First-principles data

We ran hybrid DFT (HSE06) on a Hf₂NbVN₄(010) slab (space group Cm, monoclinic) (film thickness 7.8 Å) (remark: doubtful: it includes the strain energy of another functional's geometry) and found that its surface energy is 2.70 J m-2.
When the point defect Cl_In (q = 0) in MgInCl₃ (space group Pm-3m, cubic) (40 atoms/cell) is calculated with DFT-LDA (remark: doubtful: the cell's symmetry or starting geometry may have kept it from a lower structure), the M_tot per cell is 0.000 μ_B and the largest on-site spin moment is 0.000 μ_B.
When the point defect Sc_Fe (q = 0) in Sc₂Fe₃Ir (space group R-3m, rhombohedral) (24-atom supercell, elemental reference states) is calculated with DFT (PBEsol), the E_form is 0.97 eV.
When an YPtPdIn(110) slab (space group F-43m, cubic) (film thickness 9.5 Å) is calculated with DFT (PBEsol), the surface energy is 1.13 J m-2.
When the point defect Ni_Pd (site 2 of 2) in MnFe₂Co₄Pd₂ (space group P3m1, trigonal) (25% Ni doping) is calculated with DFT (PBEsol), the density of states within about 0.4 eV of the Fermi energy is 1.300 states/eV per atom, the spin polarization near the Fermi level is -31.70 %, the M_tot per cell is 23.18 μ_B and the largest on-site spin moment is 2.642 μ_B.
When MnFe₂Ge (space group I4/mmm, tetragonal) is calculated with DFT (PBEsol), the average volume per atom is 11.1 Å^3/atom.
When ZrSnO₄ (space group I4₁/a, tetragonal) is calculated with DFT-LDA (remark: doubtful: it includes the strain energy of another functional's geometry), the formation energy per atom is -2.87 eV per atom.
We ran DFT (PBEsol) on the point defect Co_Sc (q = 0) in Sc₂Co₆B (space group Fm-3m, cubic) (36 atoms/cell) and found that its density of states within about 0.4 eV of the Fermi energy is 1.151 states/eV per atom, its spin polarization near the Fermi level is -44.20 %, its M_tot per cell is 21.34 μ_B and its largest on-site spin moment is 1.900 μ_B.
When ε-FeSi-type NiSi is calculated with optPBE-vdW, the formation energy per atom is -0.29 eV per atom. In experiments on NiSi (Pnma), the formation enthalpy is -86.3 kJ/mol.
We ran DFT (r2SCAN) on the (001) surface of RbClF (space group I4/mmm) (9.2 Å film) and found that its surface energy is 0.21 J m-2.
When Au₁₄CuIn (space group Amm2, orthorhombic) is calculated with DFT (r2SCAN), the density of states within about 0.4 eV of the Fermi energy is 0.282 states/eV per atom.
We ran r2SCAN+rVV10 on a neutral Ti vacancy (12-fold site) in Ti3AlB4 (space group Pmmm) (32-atom cell, from the pure elements) and found that its E_form is 5.49 eV.
When the point defect Hf_La (8-fold site) in La₄CuO₇ (space group C2/m, monoclinic) (8.33% Hf doping) is calculated with r2SCAN+SOC, the density of states within about 0.4 eV of the Fermi energy is 0.095 states/eV per atom.
When a CaZrIr₂Al(100) slab (space group I-4m2, tetragonal) (film thickness 6.3 Å) is calculated with vdW-DF3-opt1, the WF is 3.94 eV.
We ran DFT-LDA on Hg2AlGa3Se4 (space group Cm) and found that its formation energy per atom is -0.42 eV per atom.
We ran HISS on a LiMnIrO₆(11-20) slab (space group P312, trigonal) (film thickness 10.0 Å) and found that its calculated band-gap energy is 2.10 eV.
When a nanosheet of MgVI₄ (space group P2/m, monoclinic) (layer count 1) is calculated with DFT-LDA, the electron affinity χ is 3.91 eV.
When Ru2Ni (space group Cmcm) is calculated with DFT (r2SCAN), the formation energy per atom is 0.07 eV per atom.
We ran DFT (r2SCAN) on Ir₄Ni (space group I4/m, tetragonal) and found that its average volume per atom is 13.6 Å^3/atom.
When Ta₄OsRu₃ (space group C2, monoclinic) is calculated with DFT (PBEsol), the density of states within about 0.4 eV of the Fermi energy is 0.718 states/eV per atom and the enthalpy of mixing ΔH_mix from the Imma end members TaRu and TaOs is -4.039 meV/atom.
When the point defect Sn_Ga in Y₅Ir₂Ga (space group Fmmm, orthorhombic) (1 out of 4) is calculated with DFT (r2SCAN), the ΔE_sub is -0.64 eV.
When Ti₂Pd₃Au₄ (space group C2/m, monoclinic) is calculated with hybrid DFT (HSE06), the density of states within about 0.4 eV of the Fermi energy is 0.328 states/eV per atom.
We ran DFT (r2SCAN) on MgYRh₄Sb₂ (space group R-3m, rhombohedral) and found that its calculated band-gap energy is 0.00 eV.
We ran DFT-LDA on a UIr₂Ge₂(100) slab (space group P4/nmm, tetragonal) (film thickness 6.2 Å) (remark: not the ground state) and found that its surface energy is 1.85 J m-2.
We ran r2SCAN+D3(BJ) on a nanosheet of Zn₂In₂S₅ (space group R3m, rhombohedral) (layer count 1) and found that its calculated band-gap energy is 0.00 eV. Measurements on bulk Zn2In2S5 (IIIa, R3m) find a band gap of 2.62 eV (300 K, direct, E perpendicular to c, reflection).
We ran DFT (PBEsol) on the (010) surface of ZrTi2SiO8 (space group Cmmm) (9.7 Å film) and found that its surface energy is 0.81 J m-2.
We ran DFT (r2SCAN) on In substituting for Zn (site 2 of 2) in CdHgZnS3 (space group Pmm2) (1 in 4) and found that its ΔE_sub is 1.08 eV.
We ran DFT (r2SCAN) on a PdGeBi(100) slab (space group C2/m, monoclinic) (film thickness 17.5 Å) and found that its surface energy is 0.51 J m-2.
When Fe₅Sb₄ (space group Imm2, orthorhombic) is calculated with hybrid DFT (HSE06), the total magnetic moment per atom is 1.50 μB/atom.
When the point defect Si_Al (site 1 of 3) in Ca₂IrPt₃Al₄ (space group C222, orthorhombic) (1 out of 12) is calculated with DFT (r2SCAN), the density of states within about 0.4 eV of the Fermi energy is 0.390 states/eV per atom.
When TaNi₃ (space group R-3m, rhombohedral) is calculated with DFT (r2SCAN), the density of states within about 0.4 eV of the Fermi energy is 0.600 states/eV per atom.
When a RuRh₄Pt₄(100) slab (space group I4/mmm, tetragonal) (film thickness 8.2 Å) is calculated with hybrid DFT (HSE06), the density of states within about 0.2 eV of the Fermi energy is 0.811 states/eV per atom.